First-principles data

tetragonal InTe in I4/mcm / r2SCAN / calculated smallest direct gap 0.240 eV [expt.: band gap 0.4 eV (tetragonal TlSe-type, 77 K, scanning tunnelling spectroscopy)]
ordered CaHf₀.₅Zr₁.₅Ir₂ in C222 / vdW-DF-cx (remark: doubtful: it includes the strain energy of another functional's geometry) / energy of formation -0.64 eV per atom
Zr2Ti3Ge4 in P21/c, +1.6% biaxial strain in the (001) plane / r2SCAN / longest distance from Ge to its first shell of neighbours 3.010 Å / strain normal to the (001) plane -0.801 %
Mn3CdO4 in Pmmm, on the lattice of Mg3CdO4 / r2SCAN / density of states within about 0.2 eV of the Fermi level 0.117 states/eV per atom / spin polarisation near the Fermi level 99.82 % / largest spin moment on one atom 4.532 μB